DFT results

Sn2Ge3S2Se3 in R3m, at 1 GPa by DFT-LDA => V/N 22 Å3/atom
cuprous mercuric iodide in P-42m by GGA-PBEsol => V/N 32 Å3/atom [expt.: volume = 32.40 Å³/atom (diffraction)]
CsKLiSb in R3m by GGA-PBEsol (remark: doubtful: two programs disagree under PBEsol) => V/N 41 Å3/atom
HfNb2 in Cmcm by HSE => V/N 19 Å3/atom
ordered In0.2Ga0.8P0.2As0.8 in Cm by PBEsol0 => V/N 23 Å3/atom
ordered Ge0.5Si0.5C in R3m, P = 10 GPa by PET-OMat-S (machine-learned potential) => V/N 11 Å3/atom
AlGaNbTi in Pmmm, -2% equibiaxial strain in (100) by r²SCAN+SOC => V/N 16 Å3/atom
stannite Ag2GeSe4Zn by r²SCAN => V/N 25 Å3/atom
Al3Nb2Pt in Cmmm by DFT-LDA => V/N 15 Å3/atom
HfSeTe in P3m1, +1% equibiaxial strain in (0001) by r²SCAN+D3(BJ) => V/N 28 Å3/atom
CGe2Si4Sn in Pm, +2% equibiaxial strain in (001) by r²SCAN => V/N 20 Å3/atom
InNi2Sn in P-6m2 by r²SCAN => V/N 17 Å3/atom
CdCoRhSc in Imm2 by HSE12s (remark: doubtful) => V/N 17 Å3/atom
3R-silver indium oxide, +0.8% equibiaxial strain in (11-20) by r²SCAN-L => V/N 15 Å3/atom [expt.: unstrained AgInO2 (R-3m): volume = 14.63 Å³/atom (diffraction)]
Sr3ZnN2O in P4/mmm by GGA-PBEsol => V/N 18 Å3/atom
Ca2NaOSb in P4/mmm by r²SCAN => V/N 21 Å3/atom
Fe2ILiO6 in R3 by GGA-PBEsol => V/N 11 Å3/atom
chalcopyrite CdGeAs2 in I-42d, +3% uniaxial strain along [110] by HSE => V/N 26 Å3/atom
WSTe in P-6m2 by vdW-DF3-opt2 => V/N 21 Å3/atom
N4Ru3W in Cmm2 by r²SCAN => V/N 11 Å3/atom
hafnium digermanide in Cmcm, uniaxial [001] strain of -2% by GGA-PBEsol => V/N 17 Å3/atom [expt.: unstrained HfGe2 (Cmcm): volume = 18.03 Å³/atom (diffraction)]
ordered Ge0.75Si0.25 in Pmma by DFT-LDA => V/N 21 Å3/atom
TiVInC in P-6m2 by r²SCAN => V/N 14 Å3/atom
cuprous telluride in C2/m by r²SCAN+D3(BJ) => V/N 18 Å3/atom
InTi in P4/mmm by DFT-LDA => V/N 18 Å3/atom
chalcopyrite zinc silicon nitride by r²SCAN => V/N 10 Å3/atom
CdO6SnTe in P312 by MACE-MPA-0 (machine-learned potential) => V/N 13 Å3/atom
GeSi11C2 in R3m, -1.6% uniaxial strain along [0001] by SevenNet-0 (machine-learned potential) => V/N 17 Å3/atom
LiF3 in R-3m by r²SCAN (remark: doubtful: two programs disagree under PBEsol) => V/N 10 Å3/atom
germanium(IV) sulfide in P6_3mc by rVV10 => V/N 20 Å3/atom [expt.: GeS2 (I-42d): volume = 22.88 Å³/atom (diffraction)]
KTaSe2 in P-6m2 by r²SCAN => V/N 23 Å3/atom
LaO6Sr2Ta in R-3 by r²SCAN => V/N 15 Å3/atom